* NbCrSe2 [P-6m2]: r²SCAN (remark: not the ground state) N(E) within ~0.2 eV of EF 0.344 states/eV per atom, mean Fermi speed 3.650 10⁵ m/s, spin polarization near the Fermi level 38.39 %, largest atomic spin magnetic moment 3.858 Bohr magnetons
* FeCo3Pt2 [P3m1]: PET-OMat-S (machine-learned potential) (remark: without LO-TO splitting) highest phonon wavenumber at q = 0 (without LO–TO splitting) 277 cm^-1
* Mn2VNbO6 [R3]: MACE-MPA-0 (machine-learned potential) (remark: not the ground state) lowest Γ-point phonon frequency excluding acoustic modes (imaginary reported as negative) 30.47 cm^-1
* InBN2 [P3m1]: SevenNet-l3i5 (machine-learned potential) (remark: without LO-TO splitting) highest phonon wavenumber at q = 0 (without LO–TO splitting) 1098 cm^-1
* ordered Ta0.5Nb0.5AsSb0.25P0.75 [Cm], -1.5% biaxial strain in the (010) plane: SevenNet-l3i5 (machine-learned potential) strain energy 6.056 meV per atom, mean biaxial stress (tension positive) -3.619 GPa
* PtCo [C2/m]: GGA-PBEsol net magnetic moment μ 1.14 μB/atom; vs expt.: PtCo (L1_0, P4/mmm): saturation moment per atom = 0.95 μB (sample only partially ordered, neutron diffraction)
* ScTaSnAs [Pmmn]: r²SCAN E_f -0.45 eV atom⁻¹
* rutile GeO2 [P42/mnm], started as rutile: GGA-PBE (remark: doubtful) εs 15.3; vs expt.: static permittivity = 14.5 (single crystal, in the basal plane, infrared reflectance)
* alpha-Ti [P63/mmc]: EAM (force field) (remark: without LO-TO splitting) highest phonon wavenumber at q = 0 (without LO–TO splitting) 289 cm^-1
* CuInOS [Pmm2]: GGA-PBE E_f -0.65 eV atom⁻¹
* MnPtNi6 [P4/mmm]: MACE-MPA-0 (machine-learned potential) E_f -0.08 eV atom⁻¹
* h-magnesium monoxide [P6_3/mmc], at 8 GPa: SevenNet-0 (machine-learned potential) volume 10.7 Å3/atom; vs expt.: MgO (Fm-3m) at ambient pressure: volume = 9.35 Å³/atom (300 K, diffraction)
* gamma-tritin tetranitride: DFT-LDA (remark: doubtful) reciprocal of the direction-averaged inverse hole effective mass 0.826 m0
* NiAg3 [P4/mmm], -1% uniaxial strain along [110]: WC (remark: doubtful) N(E) within ~0.2 eV of EF 0.559 states/eV per atom
* Al3B5N8 [Pmm2], at 1 GPa: PBE+D2 computed electronic band gap 2.80 eV
* W2F5 [P4/mmm]: GGA-PBEsol computed electronic band gap 0.00 eV
* Co3NiGeSi3 [R3]: GGA-PBE N(E) within ~0.2 eV of EF 0.399 states/eV per atom
* germanium [R-3], at 8 GPa: rSCAN N(E) within ~0.2 eV of EF 0.066 states/eV per atom, relative enthalpy ΔH (vs. diamond structure) 81.42 meV per atom
* SrAgNiF6 [P-31c]: PBE+U lattice parameter along the a axis 5.604 Å, lattice parameter c 10.35 Å
* SrCaPI [Pmm2]: GGA-PBEsol lattice parameter along the a axis 4.674 Å, unit cell dimension b 4.772 Å, lattice parameter c 7.401 Å, crystal density 2.873 g/cm^3, mean NN distance 2.860 Å, shortest I nearest-neighbour distance 3.207 Å
* HfNbTi2Si4 [Pmmm], -0.75% biaxial strain in the (100) plane: GGA-PBEsol N(E) within ~0.2 eV of EF 0.558 states/eV per atom, strain energy 1.269 meV per atom, mean biaxial stress (tension positive) -1.528 GPa
* Mo2STe3 [P3m1], +1% biaxial strain in the (0001) plane: HSE computed minimum vertical band gap 0.868 eV
* ScFe2 [Fd-3m]: GGA-PBE net magnetic moment μ 0.86 μB/atom; vs expt.: ScFe2 (P63/mmc): net moment = 0.967 μB/atom (at 4.2 K, by magnetometry)
* Mg2ScTa [Pmm2], -1% biaxial strain in the (001) plane: GGA-PBEsol volume 20.0 Å3/atom
* Sr2RuSnO6 [I4/m], +0.8% biaxial strain in the (001) plane: GGA-PBEsol (001) out-of-plane strain -0.559 %
* lithium nitridoferrate(III) [Ibam], -1% uniaxial strain along [010]: GGA-PBEsol longest N bond length in the first coordination shell 2.128 Å, average transverse strain 0.075 %
* BaSrSn [Imm2]: DFT-LDA (remark: doubtful: it includes the strain energy of another functional's geometry) E_f -0.55 eV atom⁻¹
* YSc2InN4 [R3m], -3.6% biaxial strain in the (0001) plane, other dimensions held: r²SCAN computed minimum vertical band gap 1.699 eV
* NaSbSeTe, free-standing 2D crystal, +2.4% uniaxial strain along a shortest lattice vector, other dimensions held: rev-vdW-DF2 E_vac − E_VBM 5.17 eV
* Mg3Ru2 [P4_132], +1% biaxial strain in the (001) plane: SCAN N(E) within ~0.4 eV of EF 0.469 states/eV per atom
* CsGa7 [R-3m], +2% uniaxial strain along [0001], other dimensions held: GGA-PBEsol computed electronic band gap 0.00 eV
* Mg3CuZn2O6 [P3m1]: GGA-PBEsol crystal density 4.287 g/cm^3, mean NN distance 1.962 Å, lattice parameter along the a axis 3.259 Å, lattice parameter c 15.29 Å, Cu-site bond length averaged over the 4 nearest neighbours 1.961 Å